Computed values

SevenNet-0 (machine-learned potential) run on Zr3HfO8 (#111) finished: cell volume per atom = 11.6 Å3/atom
DFT (PBEsol) run on L13 CuPt3 finished: formation enthalpy = -0.12 eV per atom
GFN1-xTB (tight binding) run on SiSn (#225) (remark: without LO-TO splitting) finished: highest phonon wavenumber at q = 0 (without LO–TO splitting) = 309 1/cm
GFN1-xTB (tight binding) run on SnSi3Ge4 (Amm2), +3.6% shear strain between [100] and [001] finished: strain energy = 3.489 meV/atom, shear stress σs = 1.302 GPa
DFT (PBEsol) run on SnSi2Ge3 (#8) finished: cell volume per atom = 23.5 Å3/atom
DFT (PBE) run on Ni5S8 (C2/m), -2% biaxial strain in the (001) plane finished: longest Ni–neighbour distance in the first coordination sphere = 2.608 Å, strain perpendicular to the (001) plane = 1.336 %
DFT (PBE) run on W2Ti (#65), -1.5% (001) biaxial strain finished: N(E) within ~0.2 eV of EF = 0.930 states/eV per atom, strain energy = 8.273 meV/atom, average of the two in-plane principal stresses (tension taken as positive) = -5.365 GPa
DFT (PBEsol) run on TiSnPb2O6 (#123), P = 9 GPa finished: calculated direct gap Eg,dir = 2.415 eV
DFT (PBEsol) run on Cr4GaAlC2 (P-6m2) finished: cell volume per atom = 10.8 Å3/atom
DFT-LDA run on Sn2SSe3 (#164), P-3m1-ordered, unlike-pair fraction 12% (remark: doubtful: it includes the strain energy of another functional's geometry) finished: total-energy difference E − E(ordered P3m1) = 0.050 meV/atom
DFT-LDA run on Cd4STe3 (#25) (remark: doubtful: it includes the strain energy of another functional's geometry) finished: formation enthalpy = -0.40 eV per atom
DFT (PBE) run on TiN (titanium(III) nitride), uniaxial strain ε = -3% along [001] finished: N(E) within ~0.2 eV of EF = 0.416 states/eV per atom, mean carrier speed at the Fermi energy = 7.113 10⁵ m/s, strain energy = 16.06 meV/atom, uniaxial normal stress (compression negative) = -19.16 GPa
GFN1-xTB (tight binding) run on ZrSi5N8 (#82), +1.6% [100] uniaxial strain, lateral dimensions fixed finished: calculated direct gap Eg,dir = 1.886 eV
MACE-MPA-0 (machine-learned potential) run on AlYSc2O6 (#146) (remark: without LO-TO splitting) finished: highest phonon wavenumber at q = 0 (without LO–TO splitting) = 649 1/cm
r2SCAN meta-GGA run on Mg6Zn2CN (P4/mmm), +1.6% biaxial strain in the (100) plane, other dimensions held finished: N(E) within ~0.2 eV of EF = 0.321 states/eV per atom
r2SCAN+rVV10 run on GaV2N MAX phase finished: calculated Eg = 0.00 eV
GW (G0W0 from PBE) run on TiSnSr2O6 (#123), initial space group P4/mmm finished: calculated Eg = 3.70 eV
optB86b-vdW run on Nb2TaSbO10 (#6) finished: electron effective mass m* = 0.69 m₀
rev-vdW-DF2 run on MoWSe2Te2 (#156), uniaxial strain ε = +1.5% along [11-20] finished: average lateral strain = -0.294 %
rSCAN run on AlGa3Hf4 (#47) finished: N(E) within ~0.2 eV of EF = 0.629 states/eV per atom
DFT (PBE) run on fcc yttrium(III) hydride, +1.2% (001) biaxial strain finished: N(E) within ~0.2 eV of EF = 0.072 states/eV per atom
DFT (PBE) run on NiPtCo2Fe2 (#38), -2% (001) biaxial strain finished: N(E) within ~0.4 eV of EF = 0.991 states/eV per atom, spin polarisation of the electronic states near the Fermi level = -57.48 %, highest spin magnetic moment among all atomic sites = 2.784 μB, strain energy = 3.413 meV/atom, average of the two in-plane principal stresses (tension taken as positive) = -1.669 GPa
bond-order (force field) run on GaAs (gallium monoarsenide), uniaxial strain ε = -1.5% along [111] finished: strain energy = 1.902 meV/atom, uniaxial normal stress (compression negative) = -1.781 GPa
DFT-LDA run on ZnMgNBr (#160), P = 1.5 GPa finished: cell volume per atom = 14.2 Å3/atom
DFT (PBEsol) run on Fe2CoNi (Cmmm) (remark: doubtful) finished: N(E) within ~0.2 eV of EF = 0.865 states/eV per atom, spin polarisation of the electronic states near the Fermi level = -51.38 %
DFT (PBEsol) run on Heusler SnRh2Mn finished: cell volume per atom = 14.9 Å3/atom [experiment: volume = 15.27 Å³/atom (diffraction)]
SevenNet-l3i5 (machine-learned potential) run on Sn2PbBaO6 (#123) finished: elastic stiffness constant C44 = 80.21 GPa, Poisson's ratio from the Hill-averaged bulk and shear moduli = 0.251, polycrystalline longitudinal sound velocity = 5.677 km s⁻¹, transverse elastic wave velocity in the polycrystal = 3.272 km s⁻¹, Debye characteristic temperature from elastic data = 444.8 K
rev-vdW-DF2 run on NiCoVSi (#119), P = 16 GPa finished: mean carrier speed at the Fermi energy = 1.943 10⁵ m/s
DFT-LDA run on Mo2S3Te (#187), P3m1-ordered, unlike-pair fraction 15% (remark: doubtful: it includes the strain energy of another functional's geometry) finished: total energy minus that of the P3m1 configuration in which 20% of pairs are unlike = 7.505 meV/atom
rev-vdW-DF2 run on HfSSe (#156), +1% (0001) biaxial strain, out-of-plane dimension fixed finished: calculated Eg = 0.85 eV
EAM (force field) run on Pd5CoFe2 (#123), -1.5% (100) biaxial strain finished: strain energy = 5.464 meV/atom, average of the two in-plane principal stresses (tension taken as positive) = -4.266 GPa
rev-vdW-DF2 run on AlBNAs (P3m1) finished: cell volume per atom = 14.0 Å3/atom